First-principles data

| compound | symmetry | functional | remark | ω<sub>max</sub>(Γ) [1/cm] | experimental value |
|---|---|---|---|---|---|
| rock-salt lead telluride | - | DFT-PBEsol | without LO-TO splitting | 45 | highest zone-centre phonon 25.81 cm⁻¹ (rocksalt, single crystal, 100 K, inelastic neutron scattering) |
| orthorhombic palladium diselenide | Pbca | PET-OMat, harmonic, on a structure that the potential relaxed and DFT didn't | without LO-TO splitting | 254 | highest zone-centre phonon 271.5 cm⁻¹ (orthorhombic puckered pentagonal layered, 300 K, Raman) |
| Bi2MnTe4 | R-3m | revPBE | it relaxed far from the starting structure; without LO-TO splitting | 144 | - |
| orthorhombic antimony selenoiodide (SbSeI) | Pnma | optB88-vdW | without LO-TO splitting | 201 | SbSeI (Pnma): highest zone-centre phonon 207 cm⁻¹ (film, Raman) |